PET-OMAD-S (machine-learned potential) gives tetragonal BaZn₂AgGa intermetallic (#107) a formation enthalpy of -0.25 eV/atom.

r²SCAN gives Hg4ZnSe2Te3 (R3m) (-2% biaxial strain in the (11-20) plane) a calculated bandgap of 0.00 eV.

MACE-MPA-0 (machine-learned potential) gives cubic calcium zirconium lead oxide Ca₄Zr₃PbO₁₂ (#229) (remark: without LO-TO splitting) a highest-frequency Γ mode without LO–TO splitting of 804 1/cm.

B3LYP+SOC predicts that stannite Cu₂CdSiTe₄ (+1.5% (001) biaxial strain) has a volume of 30.3 A^3/atom.

Experimentally, unstrained TiAu (Pm-3m) has a volume of 17.23 Å³/atom (diffraction). HSE gives B19 TiAu martensite (-1% (100) biaxial strain) a volume of 16.7 A^3/atom.

Measurements on BiCrO3 (monoclinic distorted perovskite, C2/c) find a band gap of 1.4 eV (powder, soft X-ray emission and absorption). HSE gives rhombohedral bismuth chromium oxide BiCrO₃ (#167) (remark: not the ground state) a calculated bandgap of 2.49 eV.

GGA-PBEsol predicts that trigonal Sn₃Sb₂Se₆ (#162) has a bulk modulus of 42 GPa.

HSE06+BSE gives cubic strontium lanthanum niobium oxide Sr₂LaNbO₆ (#225) (remark: doubtful) a ground-state direct-exciton binding energy of 0.698 eV, a lowest bright exciton energy of 4.053 eV and a n_BSE(589 nm) of 2.203.

PBEsol+SOC gives tetragonal Ba₃CoN₂O (#123) a DOS within ~0.2 eV of EF of 0.572 states/eV per atom, a largest on-site spin moment of 1.319 Bohr magnetons and a largest absolute orbital contribution to an atom's magnetic moment of 0.116 Bohr magnetons.

GGA-PBEsol predicts that trigonal CuGeBi (#156) has a volumetric mass density of 9.168 g/cm³, an average nearest-neighbor distance of 2.540 angstrom, an a-axis lattice constant of 4.042 angstrom and an average Cu-site bond length (6 nearest neighbors) of 2.606 angstrom.

r²SCAN predicts that orthorhombic lutetium platinum phosphide LuPtP (#38) has a DOS within ~0.4 eV of EF of 0.334 states/eV per atom.

HSE12 gives monoclinic BaCuAgVS₄ (#5) a largest on-site spin moment of 1.013 Bohr magnetons.

r²SCAN gives tetragonal NbNi intermetallic (#123) a volumetric mass density of 8.978 g/cm³, an average nearest-neighbor distance of 2.701 angstrom, an a-axis lattice constant of 2.718 angstrom, a c-axis length of 3.795 angstrom and an average Ni-site bond length (12 nearest neighbors) of 2.707 angstrom.

r²SCAN gives tetragonal Rh₅Pt intermetallic (#123) a volume of 14.0 A^3/atom.

PET-OMat-S (machine-learned potential) predicts that cubic PdNi intermetallic (#221) has a formation enthalpy of 0.06 eV/atom.

As measured, Ba2SnO4 (I4/mmm) has a volume of 16.17 Å³/atom (diffraction). GGA-PBEsol predicts that Ruddlesden-Popper Ba2SnO4 (I4/mmm) has a volume of 16.2 A^3/atom.

r²SCAN predicts that tetragonal RhNiCuAl₃ intermetallic (#99) has a softest optical mode frequency at q = 0 (negative if unstable) of 124.9 1/cm.

HSE12s predicts that orthorhombic Mg₃InSc₄Ni₂ intermetallic (#38) has a calculated bandgap of 0.00 eV.

r²SCAN gives orthorhombic GaAl₅P₃Bi₃ (#25) a bulk modulus of 61 GPa.

r²SCAN gives cubic lanthanum aluminum oxide La₃AlO (#221) a volume of 25.6 A^3/atom.

HSE06+D3 gives trigonal hafnium platinum sulfide HfPtS₄ (#164) (+1% (0001) biaxial strain) a softest optical mode frequency at q = 0 (negative if unstable) of 22.51 1/cm.

Stillinger-Weber (force field) gives tetragonal cadmium mercury zinc selenide CdHgZn₂Se₄ (#111) an elastic stiffness coefficient c44 of 27.00 GPa, a Hill-averaged Poisson ratio of 0.309, a longitudinal wave velocity of the polycrystalline aggregate of 3.857 km s⁻¹, a transverse elastic wave velocity in the polycrystal of 2.026 km s⁻¹ and a θD^el of 230.0 K.

GGA-PBEsol gives orthorhombic La₂RhPtGa₆ intermetallic (#38) a mean separation ⟨d⟩ between rhodium and its 5 closest neighbors of 2.449 angstrom.

GGA-PBEsol predicts that rhombohedral AlBN₂ (#160) (at 3 gigapascals) has a volume of 8.1 A^3/atom.

HSEsol predicts that TaNi2Si2 (Fmmm) has a calculated bandgap of 0.00 eV.

r²SCAN gives trigonal indium antimonide In₃Sb₂ (#164) a DOS within ~0.2 eV of EF of 0.334 states/eV per atom.

r²SCAN predicts that SrAuO2 (C2/m) has an a-axis lattice constant of 7.089 angstrom, a b lattice parameter of 9.853 angstrom, a c-axis length of 3.624 angstrom, a volumetric mass density of 8.308 g/cm³, an average nearest-neighbor distance of 2.161 angstrom and a lattice angle β of the conventional cell of 90.07 degrees.

GGA-PBEsol predicts that orthorhombic Ru₂RhAl₃ intermetallic (#65) has a DOS within ~0.2 eV of EF of 0.664 states/eV per atom, a ħω_p (directional average) of 6.188 eV and a ⟨ρλ⟩ (orientational average) of 8.211 10⁻¹⁶ Ω m².

HSE12 predicts that tetragonal AgCuZnSiSe₄ (#82) (+1% biaxial strain in (100), no Poisson relaxation) (remark: without LO-TO splitting) has a highest-frequency Γ mode without LO–TO splitting of 416 1/cm.

PET-MAD-S 1.6 (machine-learned potential) gives tetragonal Ti₂Si₂TeSe (#99) (remark: doubtful: it relaxed to a cell whose proportions differ from the given one's by over 8%) a volume of 19.0 A^3/atom.

HSE gives Tl2PtIBr5 (I4mm) a calculated bandgap of 1.60 eV.

HSE gives VGa2F4 (I4/mmm) a largest on-site spin moment of 1.920 Bohr magnetons.